Calculated properties

α-quartz SiO2 (space group P3221), -3% biaxial strain in the (0001) plane by DFT (PBE) -> cell length a 4.878 Å, c 5.552 Å, D<sub>calc</sub> 2.616 g/cm3, average nearest-neighbor distance ⟨d<sub>NN</sub>⟩ 1.624 Å, shortest center-to-vertex distance in the Si coordination polyhedron 1.624 Å, maximum first-shell Si–neighbour separation r<sub>max</sub> 1.629 Å [observed: unstrained SiO2 (low-temperature quartz, P3121): density = 2.649 g/cm³; unstrained SiO2 (α-quartz, P3121): a = 4.91, c = 5.4 Å]
Zr<sub>2</sub>Ti<sub>2</sub>CN<sub>3</sub> (space group R-3m), -0.75% biaxial strain parallel to (0001) by r2SCAN meta-GGA -> cell length a 3.122 Å, c 30.97 Å, D<sub>calc</sub> 6.330 g/cm3, average nearest-neighbor distance ⟨d<sub>NN</sub>⟩ 2.206 Å, shortest center-to-vertex distance in the C coordination polyhedron 2.163 Å, maximum first-shell C–neighbour separation r<sub>max</sub> 2.163 Å
TaWTe<sub>8</sub> (space group P422), -0.5% uniaxial strain parallel to [001] by DFT (PBE) -> cell length a 6.622 Å, c 6.836 Å, D<sub>calc</sub> 7.674 g/cm3, average nearest-neighbor distance ⟨d<sub>NN</sub>⟩ 2.846 Å, shortest center-to-vertex distance in the Ta coordination polyhedron 2.887 Å, maximum first-shell Ta–neighbour separation r<sub>max</sub> 2.887 Å
ScAl3C3 (space group P63/mmc), +0.75% biaxial strain in the (0001) plane by r2SCAN meta-GGA -> cell length a 3.371 Å, c 16.67 Å, D<sub>calc</sub> 3.278 g/cm3, average nearest-neighbor distance ⟨d<sub>NN</sub>⟩ 2.068 Å, shortest center-to-vertex distance in the C coordination polyhedron 1.946 Å, maximum first-shell C–neighbour separation r<sub>max</sub> 2.070 Å [observed: unstrained ScAl3C3 (P63/mmc): a = 3.355, c = 16.776 Å (diffraction)]